| compound | space group | system | expt. | functional | average volume per atom [Å³ per atom] |
|---|---|---|---|---|---|
| Ti₅In₂ | #12 | -1% [001] uniaxial strain | - | r2SCAN | 18.2 |
| NaSeO₄ | #2 | - | - | r2SCAN | 14.1 |
| Rb₂NaCrI₆ | #164 | - | - | SevenNet-l3i5 (machine-learned potential) | 45.4 |
| Pd₂PtB₂ | #5 | - | - | PBEsol | 11.9 |
| Al₃N₂P | #36 | - | - | HSE06 | 12.9 |
| C₁₂H₃₂N₂S₉ | #5 | - | - | optB88-vdW | 11.1 |
| ordered Cs₀.₇₅Na₀.₂₅Te | #71 | -0.8% [001] uniaxial strain | - | HSE06 | 49.7 |
| Sc₆Sn₂N | #164 | - | - | SevenNet-0 (machine-learned potential) | 20.0 |
| RuCu₅Al₄ | #156 | - | - | HSE06 | 13.7 |
| ZrCu3S4 | P-43m | -1.5% biaxial strain in the (001) plane | - | PBEsol | 19.8 |
| Mg₄Au₃Sn | #166 | - | - | SevenNet-l3i5 (machine-learned potential) | 19.4 |
| orthorhombic inverse perovskite Ca₃SiO | #62 | (010)-plane biaxial strain: +0.5% | unstrained Ca3SiO (Pnma): volume 20.98 Å³/atom (diffraction) | HSE06 | 21.1 |